DFT results

compound & space group & method & mean atomic volume [Å^3/atom] & experiment \\
\hline
K5TbCu8F32 & P422 & DFT-HSE06 & 15.7 & - \\
Al2Fe3Mg & P-3m1 & DFT-r2SCAN & 13.8 & - \\
Au2PbO5 & P1 & r²SCAN+rVV10 & 14.4 & - \\
VScN2 & Fd-3m & DFT-PBEsol & 9.6 & - \\
BeB2C2 & Pmc21 & DFT-r2SCAN & 7.9 & - \\
W7Mg3N12 & P-31m & DFT-r2SCAN & 10.2 & - \\
ScZn3N3 & Pnma & DFT-r2SCAN & 11.7 & - \\
Cr8GaGe3C4 & Pmm2 & DFT-r2SCAN & 11.7 & - \\
InMoO3 & R3c & DFT-r2SCAN & 12.3 & - \\
ZrNO4 & P-1 & r²SCAN+rVV10 & 12.0 & - \\
In2NiO5 & C2/m & r²SCAN+U & 11.5 & - \\
zinc blende MgSe & - & DFT-r2SCAN & 26.3 & - \\
cubic Laves phase Ni2Zr & - & DFT-r2SCAN & 13.8 & volume = 13.84 Å³/atom (diffraction) \\
SiO2 & C2/m & DFT-r2SCAN & 8.2 & SiO2 (P3121): volume = 12.56 Å³/atom (diffraction) \\
GeN & Cmc21 & DFT-r2SCAN & 14.9 & - \\
Cu3Ni3Te & P3 & DFT-r2SCAN & 14.4 & - \\
AlGa2InO6 & P2/m & DFT-r2SCAN & 11.1 & - \\
WRh2O6 & P42/mnm & r²SCAN+rVV10 & 10.7 & - \\
Cu5O4 & P2/m & r²SCAN+U & 10.9 & - \\
ScCuS2 & P3m1 & DFT-r2SCAN & 18.1 & volume = 18.40 Å³/atom (diffraction) \\
NbIr2Ba3KO12 & R3m & DFT-r2SCAN & 13.7 & - \\
Al3ZnO5 & P21/m & DFT-r2SCAN & 10.9 & - \\
VHfCuO5 & Cmc21 & DFT-r2SCAN & 12.1 & - \\
Au3YS3 & Pbcm & r²SCAN+rVV10 & 23.8 & - \\